First-principles data

At the PBE+D3(BJ) level, W₃NbSe₂Te₆ (Pm) shows a cell volume per atom of 23.7 Å3/atom.

According to GGA-PBEsol, Cr₂MnAs₃ (P-3m1) has a cell length a of 3.591 Å, a c lattice constant of 16.36 Å, a density of 6.974 g/cm3 and a mean NN distance of 2.477 Å.

At the MS2 level, Cs2Ba2Cl3Br3 (Pmm2) shows an electron band mass of 0.47 m0.

According to PET-OMat-S (machine-learned potential), Co3Fe (P-3m1) has a bulk elastic modulus of 133 GPa.

According to GGA-PBEsol, Li₆BiAs (P4/mmm) has a hole effective mass (harmonic mean over directions) of 0.268 m0, a Voigt–Reuss–Hill shear modulus of 27.75 GPa, a Young's modulus (Voigt–Reuss–Hill average) of 65.71 GPa, a c11 of 88.96 GPa and a c12 of -11.54 GPa.

According to GGA-PBEsol, SiGe (Cm) has a formation energy from the elements of 0.01 eV atom⁻¹.

At the GGA-PBE level, BST50 (BaSrTi₂O₆) (Amm2) (under biaxial strain of +4.5% in the (001) plane, other dimensions fixed) shows a calculated minimum direct band gap of 2.551 eV. As measured, BaSrTi2O6 (alloy, Pm-3m) has a smallest direct gap of 3.96 eV (film, optical transmittance).

According to GW (G0W0@PBE), ScTaO4 (Cmmm) (-2% biaxial strain in the (100) plane) has a calculated E_gap of 4.12 eV.

At the GGA-PBEsol level, Hf2GeSn (R3m) shows a cell volume per atom of 29.5 Å3/atom.

At the GGA-PBE level, anti-K2NiF4-type Ca₄Bi₂O shows a lowest q = 0 optical phonon frequency ν_opt (minus sign if imaginary) of 33.78 cm^-1.

According to GGA-PBEsol, La3Ag (P63/mmc) (at 3 GPa) has a cell volume per atom of 27.1 Å3/atom.

At the PET-OMAD-S (machine-learned potential) level, Hg₃Zn₅S₈ (Pm) (uniaxial [010] strain of +3%) shows a cell volume per atom of 21.5 Å3/atom.

At the HSE06 level, KInHf₂O₆ (P4/mmm) shows a calculated E_gap of 1.25 eV.

At the GGA-PBEsol level, Fe₂CoPt₃Ni₂ (Pmm2) (+1% isotropic strain within the (001) plane) (remark: doubtful) shows a net magnetization of 1.26 μB/atom.

According to r²SCAN, cubic trivanadium silicide (+0.5% isotropic strain within the (111) plane) has a lowest q = 0 optical phonon frequency ν_opt (minus sign if imaginary) of 95.95 cm^-1.

At the MACE-MPA-0 (machine-learned potential) level, HfSiS (P4/nmm) (+2% isotropic strain within the (001) plane) shows a lowest q = 0 optical phonon frequency ν_opt (minus sign if imaginary) of 89.66 cm^-1.

At the MS2 level, bcc sodium shows a cell volume per atom of 38.4 Å3/atom. In experiments on it, the volume is 39.49 Å³/atom (293 K, diffraction).

At the LDA level, cubic lead titanate (Pm-3m) (at 12 GPa) shows an electron band mass of 0.61 m0.

At the GGA-PBEsol level, a nanosheet of TiSnS₄ (in-plane εxx = εyy = +2.4%) shows a conduction band minimum below the vacuum level of 6.36 eV.

At the GGA-PBEsol level, a nanosheet of WSTe shows a cell length a of 3.317 Å, a mean NN distance of 2.514 Å and a distance between the outermost atomic planes of 3.386 Å.

At the PET-OMat-S (machine-learned potential) level, a nanosheet of cadmium iodide (CdI₂) (remark: without LO-TO splitting) shows a highest optical phonon frequency at Γ of 158 cm^-1.

At the PET-OMat-S+D3(BJ) (machine-learned potential) level, SnGe₅N₈ (R-3m) shows a cell volume per atom of 10.6 Å3/atom.

According to GGA-PBEsol, SnGe₃O₈ (C2/m) has a hole effective mass (harmonic mean over directions) of 1.327 m0.

According to GGA-PBEsol, AuNi₂ (I4/mmm) (collinear AFM, moments changing sign from one (110) plane to the next) has a cell volume per atom of 12.6 Å3/atom.